Simulation summary

NiCs2O4 in P-3m1, No. 164 was studied in a learned potential, which relaxed it where DFT didn't, where its MLIP equilibrium volume V_0 equals 21.05 Å³/atom, its formation energy after relaxation with a machine-learned potential only equals -0.880 eV/atom and its MLIP E_hull (MLIP-relaxed structure) equals 296 meV atom⁻¹.
MnCa4O5 in C2/m, No. 12 was studied in r²SCAN+U, where its calculated smallest valence-to-conduction band separation at the same k-point equals 3.46 eV.
Ga7Cs in R-3m, No. 166 was studied in PBE, where its crystallographic density D_x equals 5.32 g/cm³, its E_compound − E_competing phases equals -36 meV atom⁻¹, its energy of cohesion equals 2.50 eV/atom and its N(E_F) equals 0.21 per eV per atom.
Within r²SCAN+rVV10, FeLiK2I6 in P2_1/c, No. 14 is found to have a highest magnetic moment on any atom of 3.86 Bohr magnetons, a J_s of 0.00 T and a ferromagnetic stabilization energy relative to the lowest competing magnetic order of -13 meV per magnetic atom.
Within r2SCAN, CrPt3O8 in P2/m, No. 10 is found to have a heat of formation of -1.0 eV/atom.
CoNiLiF5 in C2/c, No. 15 was studied in r²SCAN+U, where its heat of formation equals -2.5 eV/atom.
Sn4Rh in I4_1/amd, No. 141 was studied in PBE, where its heat of formation equals -0.2 eV/atom.
skutterudite rhodium triantimonide was studied in r2SCAN, where its V/N equals 25 Å³/atom. As measured, RhSb3 (Im-3) has a volume of 24.59 Å³/atom (diffraction).
Be2CuHf4 in Cmmm, No. 65 was studied in r2SCAN, where its net magnetization equals 0.0 μB/atom.
Within r2SCAN, CoFe3MnB5 in P2_1/m, No. 11 is found to have a highest magnetic moment on any atom of 2.13 Bohr magnetons, a J_s of 0.03 T, a Fermi-level spin polarization magnitude of 21 % and a ferromagnetic stabilization energy relative to the lowest competing magnetic order of -29.4 meV per magnetic atom.
Within r2SCAN, V6Ge2B in P-62m, No. 189 is found to have a crystallographic density D_x of 6.68 g/cm³, an E_compound − E_competing phases of 49 meV atom⁻¹, an energy of cohesion of 5.14 eV/atom and a N(E_F) of 0.66 per eV per atom.
Within HSE06, NaLuS2O8 in P2_1/m, No. 11 is found to have a calculated bandgap energy of 7.8 eV.
Within r²SCAN+U, MnCoBa2O6 in C2/m, No. 12 is found to have a net magnetization of 0.4 μB/atom.
Within HSE06, Pb2BaF6 in I4/mmm, No. 139 is found to have a calculated smallest valence-to-conduction band separation at the same k-point of 6.06 eV.
Within HSE06, cadmium silicon diphosphide chalcopyrite is found to have a calculated bandgap energy of 2.0 eV. Measurements on it find a band gap of 2.2 eV.
Within r²SCAN+rVV10, CdCl2-type CdBr2 in R-3m is found to have a heat of formation of -1.0 eV/atom. In the lab, it shows a formation enthalpy of -314.6 kJ/mol (298 K).
AlCu4K4F15 in P-1, No. 2 was studied in r2SCAN, where its highest magnetic moment on any atom equals 0.73 Bohr magnetons, its J_s equals 0.00 T and its ferromagnetic stabilization energy relative to the lowest competing magnetic order equals -46 meV per magnetic atom.
Tc2PaTh2 in R-3, No. 148 was studied in r2SCAN, where its crystallographic density D_x equals 12.42 g/cm³, its E_compound − E_competing phases equals 75 meV atom⁻¹, its energy of cohesion equals 6.34 eV/atom and its N(E_F) equals 1.05 per eV per atom.
PbRhLi2 in F-43m, No. 216 was studied in PBEsol, at 300 K with vibrations, where its atomic volume at 300 K with phonon contributions (PBEsol) equals 16.14 Å³/atom.
Ra2BaUO6 in P21/c was studied in r2SCAN, where its shear modulus μ equals 31 GPa and its Young's modulus E equals 82 GPa.
Within r²SCAN+rVV10, Mn2KSbSe in I4mm, No. 107 is found to have a V/N of 26 Å³/atom.
Within r2SCAN, Fe23Zr4Hf9 in C2/m, No. 12 is found to have a crystallographic density D_x of 10.05 g/cm³, an E_compound − E_competing phases of 34 meV atom⁻¹, an energy of cohesion of 5.40 eV/atom and a N(E_F) of 0.57 per eV per atom.
PtSc2C in P6_3/mmc, No. 194 was studied in HSE06, where its calculated bandgap energy equals 0.3 eV.
NbCoLiO4 in P4_122, No. 91 (ion: Li, by: vacancy, directions: 1) was studied in a learned potential (on structures that it relaxed and DFT didn't), where its E_m(V_Li) along the lowest-barrier path (MLIP) equals 0.41 eV.
Within PBE, rhombohedral barium cerium oxide in R-3c, No. 167 is found to have a V/N of 17 Å³/atom. Measurements on BaCeO3 (R-3c) find a volume of 17.32 Å³/atom (diffraction).
RbHgP in P63/mmc was studied in HSEsol, where its net magnetization equals 0.0 μB/atom.
IrOsHf in Pnma, No. 62 was studied in r2SCAN, where its heat of formation equals -0.5 eV/atom.
SrCa2(O2)3 in P63/mmc was studied in r2SCAN, where its electronic part of the relative permittivity at the r²SCAN level equals 2.82.
Within HSE06+D3, I-copper tungsten selenide is found to have a net magnetization of 0.0 μB/atom.
clinopyroxene InNaGe2O6 was studied in r2SCAN, where its V/N equals 13 Å³/atom. Experiment gives it a volume of 12.54 Å³/atom (293 K, diffraction).
Within r2SCAN, Cu2FeGeS4 in P-4m2 is found to have a highest magnetic moment on any atom of 3.39 Bohr magnetons, a J_s of 0.00 T, a Fermi-level spin polarization magnitude of 0.0 % and a ferromagnetic stabilization energy relative to the lowest competing magnetic order of -270 meV per magnetic atom. Measurements on Cu2FeGeS4 (I-42m) find an ordered moment of 3.5 μB (for Fe, 4.2 K, powder neutron diffraction).
Fe2OCl2 in Fddd, No. 70 was studied in r²SCAN+U, where its maximum altermagnetic splitting ΔE_max equals 0.28 eV, its average altermagnetic (AM) splitting of opposite-spin bands equals 0.061 eV and its altermagnetic (AM) stabilisation energy ΔE = min(E_non-AM) − min(E_AM) equals 8.5 meV per magnetic atom.